* AgCd₂InS₄ (No. 121), P = 3 GPa: DFT (LDA) volume per atom 22.5 Å^3/atom
* AlB₃SbAs₃ (No. 8): DFT-PBEsol volume per atom 16.9 Å^3/atom
* ZrPd₃B (No. 221): DFT (LDA) volume per atom 14.5 Å^3/atom
* HfZr4Se10 (P-3m1): r²SCAN+rVV10 volume per atom 25.5 Å^3/atom
* Sr₂Pd₃O₅ (No. 65): PET-OMat-S (machine-learned potential) volume per atom 14.7 Å^3/atom
* berndtite (SnS₂) (No. 164), -0.8% axial strain in the [112̄0] direction: vdW-DF2 volume per atom 25.9 Å^3/atom
* K2ClBr (R-3m): DFT-r2SCAN volume per atom 33.5 Å^3/atom
* V3Si (P4/mmm): DFT (LDA) volume per atom 12.4 Å^3/atom [measured: V3Si (Pm-3n): volume 13.03 Å³/atom (diffraction)]
* CsLiSnBr₄Cl₂ (No. 5): WC volume per atom 34.9 Å^3/atom
* CsSnP (R3m): PBEsol+D3 volume per atom 31.5 Å^3/atom
* Ba₃La₄Se₉ (No. 146): SevenNet-l3i5 (machine-learned potential) volume per atom 36.5 Å^3/atom
* Ti4Te3Se (C2): DFT-HSE06 volume per atom 19.7 Å^3/atom
* FeBi₂ (No. 58): DFT-HSE06 (remark: doubtful: the cell isn't fully relaxed) volume per atom 26.1 Å^3/atom
* Sc4SbTe4 (C2/m): DFT-r2SCAN volume per atom 28.0 Å^3/atom
* Mg₄AlSn (No. 123): DFT-PBEsol volume per atom 24.8 Å^3/atom
* Ga2Te2BrI (Cm): r²SCAN+D3(BJ) volume per atom 34.1 Å^3/atom
* Hf₂VPd₂ (No. 139): DFT-HSE06 volume per atom 17.8 Å^3/atom
* CuBi₂CrO₆ (No. 12): DFT-r2SCAN volume per atom 12.2 Å^3/atom
* L12 TiPt3 (Pm-3m): PET-OMat-S (machine-learned potential) volume per atom 15.3 Å^3/atom [measured: volume 14.80 Å³/atom (diffraction)]
* CsLiZnF6 (P312): PBEsol+D3(BJ) volume per atom 15.5 Å^3/atom
* tetragonal Pt₂Si, +2% axial strain in the [001] direction: rev-vdW-DF2 volume per atom 15.8 Å^3/atom [measured: unstrained Pt2Si (I4/mmm): volume 15.49 Å³/atom (diffraction)]
* rocksalt SrSe (No. 225), -1.2% biaxial strain parallel to (001): AM05 volume per atom 29.5 Å^3/atom [measured: unstrained SrSe (Fm-3m): volume 30.23 Å³/atom (diffraction)]
* Pd₄Se (No. 114), -1% biaxial strain parallel to (001): PET-OMat-S (machine-learned potential) volume per atom 16.1 Å^3/atom
* SnSe₂ (No. 122): DFT (LDA) (remark: doubtful: it relaxed to a cell whose proportions differ from the given one's by over 8%) volume per atom 28.3 Å^3/atom [measured: SnSe2 (P-3m1): volume 25.64 Å³/atom (diffraction)]
* LaZnP (No. 63): PET-OMat-S (machine-learned potential) volume per atom 21.1 Å^3/atom
* Al2AsSb (Pmn21), at 1.5 GPa: PET-OMAD-S (machine-learned potential) volume per atom 25.2 Å^3/atom
* Zn₃STe₂ (No. 21): DFT-r2SCAN volume per atom 23.1 Å^3/atom
* Bi₂O₂Te (No. 139), +0.8% biaxial strain parallel to (001): TPSS volume per atom 20.5 Å^3/atom
* LaAuAl (P-62m): SevenNet-0 (machine-learned potential) volume per atom 23.7 Å^3/atom
* Mg₂Pd₃Ga (No. 164): DFT-r2SCAN volume per atom 15.1 Å^3/atom
* Sn3S2SeTe3 (R3): rVV10 volume per atom 28.8 Å^3/atom
* Ta₃Zr₂CN₄ (No. 156): DFT-r2SCAN volume per atom 11.5 Å^3/atom